Calculated properties

| compound | symmetry | method | remark | V/N [Å³ per atom] | observed |
|---|---|---|---|---|---|
| CuPAsN | C2 | PBEsol | - | 14.3 | - |
| Sb2InS4Cl | #2 | PBEsol | doubtful | 21.8 | Sb2InS4Cl (C2/m): volume = 24.32 Å³/atom (293 K, diffraction) |
| Mg2ZrIr3 | #65 | PET-OMAD-S (machine-learned potential) | - | 15.5 | - |
| LaYZn4Ga4 | Cmmm | PBEsol | - | 18.3 | - |
| CuSbTe | #62 | SOGGA | - | 27.3 | - |
| europium(II) chloride (EuCl2) | #62 | MACE-MPA-0 (machine-learned potential) | - | 25.0 | - |
| MgGeSbAs | #24 | PET-OMat-S+D3(BJ) (machine-learned potential) | - | 27.6 | - |
| KRbCl4F2 | #123 | HSE06 | - | 26.7 | - |
| Ca2IrPdN2 | #47 | r²SCAN | - | 16.7 | - |
| Al4TeS3Se2 | #8 | PBEsol | - | 26.2 | - |
| Cs3PSe2S | #8 | PBEsol | - | 35.2 | - |
| NiPd3Al4Pb4 | #215 | EAM (force field) | - | 23.1 | - |
| Ca3V2O8 | R-3m | HSE06 | - | 12.9 | - |
| Ti3In | #59 | MACE-MPA-0 (machine-learned potential) | - | 18.2 | - |
| MoOI4 | #1 | vdW-DF-C09 | - | 29.0 | - |
| RuIr4Co3 | #123 | PET-OMat-S (machine-learned potential) | - | 13.0 | - |
| K4Na2PBi | #38 | PBEsol | - | 34.2 | - |
| In3GaSb4 | #38 | HSE06 | - | 35.3 | - |
| Cd4Se3S | #215 | PBEsol | - | 27.3 | - |
| NaAlSe2 | #122 | MACE-MPA-0+D3(BJ) (machine-learned potential) | - | 24.8 | NaAlSe2 (C2/c): volume = 24.88 Å³/atom (diffraction) |
| LaSeO3F | P21/m | HSE06 | - | 19.6 | - |
| Hf3Zr2C2N3 | I4mm | PBEsol | - | 11.9 | - |
| MnFe2Ni3 | P4/mmm | MEAM (force field) | - | 11.6 | - |
| V4CuNi3 | #42 | r²SCAN | - | 11.8 | - |
| GaGeO3 | P-31m | SCAN+rVV10 | - | 12.4 | - |
| Pt3PdNi2Si6 | #25 | r²SCAN | - | 13.5 | - |
| Sc5SiSe2S3 | #12 | r²SCAN | - | 20.7 | - |
| SrZrPdTe3 | #11 | PBEsol | - | 26.8 | - |
| CaZnSi | P63/mmc | PBEsol | - | 20.4 | - |
| Cs2CaI2Cl2 | #139 | r²SCAN | - | 47.0 | - |
| CaY2O4 | #227 | r²SCAN | - | 15.8 | - |
| Zn2GeSiAs4 | #82 | PBEsol | - | 21.9 | - |